First-principles data

compound; symmetry; measured; theory; volume [Å^3/atom]
Cu₈SrP₄; I4/m; -; r²SCAN; 14.9
ordered Sr₀.₈Ca₀.₂Mg; P4/mmm; -; r²SCAN; 35.8
V₂Nb₃B₆; Cmmm; -; r²SCAN; 10.0
C10H10AgN3O5; P-1; -; r2SCAN+rVV10; 9.7
K3PaNp2O9; C2; -; r2SCAN+U; 16.1
SnAuHf₆; Pm3̄; -; r²SCAN; 20.8
Au₄Tl₂S₃; Pmmn; volume 23.30 Å³/atom (diffraction); r²SCAN; 24.6
HfScSr₂As₄; P2/m; -; r2SCAN+rVV10; 24.7
ordered K₁.₅Li₁.₅As; R3̄m; -; r2SCAN+rVV10; 27.9
MgSr₃Ba; C2/m; -; r²SCAN; 50.8
PuTh₂Se₃; P3̄m1; -; r2SCAN+rVV10; 25.8
Sc₃CP; Cmcm; -; r²SCAN; 16.6
Cs3Al2F9; P63/mmc; volume 17.80 Å³/atom (295 K, diffraction); r²SCAN; 17.5
Sc3Au2In; P4/mmm; -; r²SCAN; 20.4
PtV₂; Fmmm; -; r²SCAN; 14.1
Zr6MoIn5; P2/m; -; r²SCAN; 21.4